Simulation summary

tetragonal YAgOS (I-4m2) (at 6 GPa) was studied in PET-MAD-S 1.6 (machine-learned potential) (remark: without LO-TO splitting), where its highest zone-center phonon frequency equals 435 cm⁻¹.
monoclinic ordered Hf₀.₅Ti₀.₅O₂ (P2₁/m) was studied in DFT (r2SCAN) (remark: without LO-TO splitting), where its highest zone-center phonon frequency equals 995 cm⁻¹.
rocksalt HfC (+1.12% shear strain between [001] and [110]) was studied in PET-MAD-S 1.6 (machine-learned potential) (remark: without LO-TO splitting), where its highest zone-center phonon frequency equals 417 cm⁻¹.
cubic ordered Si₀.₆₂₅Ge₀.₃₇₅ (P-43m) (-0.75% uniaxial strain along [110]) was studied in GFN1-xTB (tight binding) (remark: without LO-TO splitting), where its highest zone-center phonon frequency equals 417 cm⁻¹.
orthorhombic Pd₅IrGeSi₂ (Amm2) was studied in PET-OMat-S (machine-learned potential) (remark: without LO-TO splitting), where its highest zone-center phonon frequency equals 390 cm⁻¹.
rock-salt ZnTe (Fm-3m) was studied in DFT-PBEsol (remark: without LO-TO splitting), where its highest zone-center phonon frequency equals 91 cm⁻¹. Experiment gives ZnTe (zinc blende, F-43m) a highest zone-centre phonon of 177 cm⁻¹ (single crystal, 300 K, off-resonance Raman).
Mg2CdZnO4 (P4mm) was studied in SevenNet-l3i5 (machine-learned potential) (remark: without LO-TO splitting), where its highest zone-center phonon frequency equals 542 cm⁻¹.
orthorhombic ordered Ta₀.₅Nb₀.₅Al₃ (Cmmm) (-2.25% biaxial strain in the (010) plane) was studied in MACE-MPA-0 (machine-learned potential) (remark: without LO-TO splitting), where its highest zone-center phonon frequency equals 419 cm⁻¹.
Within PET-MAD-S 1.6 (machine-learned potential), MoSiC2 (P3m1) (remark: without LO-TO splitting) is found to have a highest zone-center phonon frequency of 808 cm⁻¹.
Sc3In2Al3N8 (Cm) (Cm order with 67% unlike pairs) was studied in PET-OMAD-S+D3(BJ) (machine-learned potential) (remark: without LO-TO splitting), where its highest zone-center phonon frequency equals 697 cm⁻¹.
tetragonal IrPt (P4/mmm) was studied in DFT-PBEsol (remark: without LO-TO splitting), where its highest zone-center phonon frequency equals 194 cm⁻¹.
Within PBE+D3(BJ), trigonal Li₃LaBi₂ (P-3m1) (-1% biaxial strain in the (0001) plane) (remark: without LO-TO splitting) is found to have a highest zone-center phonon frequency of 406 cm⁻¹.
Within PET-OMat-S (machine-learned potential), rhombohedral TlBiS₂ (R-3m) (remark: without LO-TO splitting) is found to have a highest zone-center phonon frequency of 236 cm⁻¹.
rhombohedral ordered Sn₀.₁₂₅Si₀.₈₇₅ (R3) (at 4.5 GPa) was studied in PET-OMat-S (machine-learned potential) (remark: without LO-TO splitting), where its highest zone-center phonon frequency equals 492 cm⁻¹.
vacancy-ordered layered perovskite Cs₃Bi₂Br₉ (+4.5% uniaxial strain along [1-100], other dimensions held) was studied in DFT-PBEsol (remark: without LO-TO splitting), where its highest zone-center phonon frequency equals 185 cm⁻¹. Experiment gives unstrained Cs3Bi2Br9 (vacancy-ordered layered perovskite, P-3m1) a highest zone-centre phonon of 190 cm⁻¹ (300 K, Raman spectroscopy).
cubic ZnO (F-43m) was studied in PBE+D3(BJ) (remark: without LO-TO splitting), where its highest zone-center phonon frequency equals 375 cm⁻¹. When ZnO (P63mc) is measured, the highest zone-centre phonon is 552 cm⁻¹ (the silent B1 mode, at 10 K, by inelastic neutron scattering, on a single crystal).
Within PET-OMat-S (machine-learned potential), YHfFe4 (F-43m) (remark: without LO-TO splitting) is found to have a highest zone-center phonon frequency of 299 cm⁻¹.
Within SevenNet-0 (machine-learned potential), tetragonal SbS₂F (P4₂/mmc) (remark: without LO-TO splitting) is found to have a highest zone-center phonon frequency of 272 cm⁻¹.
A nanosheet of WS₂ (+1% biaxial strain in its plane) was studied in DFT-PBE (remark: without LO-TO splitting), where its highest zone-center phonon frequency equals 421 cm⁻¹.
orthorhombic ordered PbS₀.₇₅Se₀.₂₅ (Cmmm) (+3% biaxial strain in the (001) plane, other dimensions held) was studied in PET-OMat-S (machine-learned potential) (remark: without LO-TO splitting), where its highest zone-center phonon frequency equals 199 cm⁻¹.
Within PET-OMat-S (machine-learned potential), hexagonal TaP (P-6m2) (remark: without LO-TO splitting) is found to have a highest zone-center phonon frequency of 364 cm⁻¹. Experiment gives TaP (I41md) a highest zone-centre phonon of 411 cm⁻¹ (single crystal, Raman at room temperature).
YAlO3 (R-3c) was studied in DFT (r2SCAN) (remark: without LO-TO splitting), where its highest zone-center phonon frequency equals 780 cm⁻¹.
CdCl2 (R-3m) (-1.5% uniaxial strain along [1-100]) was studied in DFT (LDA) (remark: without LO-TO splitting), where its highest zone-center phonon frequency equals 239 cm⁻¹.
tetragonal Sr₂HfRuO₆ (P4/mmm) was studied in SevenNet-0 (machine-learned potential) (remark: without LO-TO splitting), where its highest zone-center phonon frequency equals 703 cm⁻¹.
orthorhombic TaW₂ (Fmmm) (-2.4% biaxial strain in the (001) plane) was studied in DFT-PBE (remark: without LO-TO splitting), where its highest zone-center phonon frequency equals 188 cm⁻¹.
trigonal InAlAsSb (P3m1) (+1% uniaxial strain along [11-20]) was studied in PET-OMat-S+D3(BJ) (machine-learned potential) (remark: without LO-TO splitting), where its highest zone-center phonon frequency equals 300 cm⁻¹.
Within DFT-PBEsol, LiGaC (F-43m) (remark: without LO-TO splitting) is found to have a highest zone-center phonon frequency of 538 cm⁻¹.
trigonal In₅GaP₆ (P31m) was studied in PET-OMat-S (machine-learned potential) (remark: without LO-TO splitting), where its highest zone-center phonon frequency equals 333 cm⁻¹.
cubic AlN (Fm-3m) was studied in CHGNet 0.3.0 (machine-learned potential) (remark: without LO-TO splitting), where its highest zone-center phonon frequency equals 287 cm⁻¹. Measurements on AlN (F-43m) find a highest zone-centre phonon of 646 cm⁻¹ (film, infrared spectroscopic ellipsometry).
Within DFT-PBEsol, tetragonal ordered AuCl₀.₅Br₀.₅ (P4/mmm) (remark: without LO-TO splitting) is found to have a highest zone-center phonon frequency of 200 cm⁻¹.
Within PET-OMat-S (machine-learned potential), monoclinic ordered PdSi₀.₂₅Ge₀.₇₅ (Pm) (remark: without LO-TO splitting) is found to have a highest zone-center phonon frequency of 322 cm⁻¹.
Within DFT-PBEsol, CuPt-ordered GaP₀.₅As₀.₅ (remark: without LO-TO splitting) is found to have a highest zone-center phonon frequency of 350 cm⁻¹.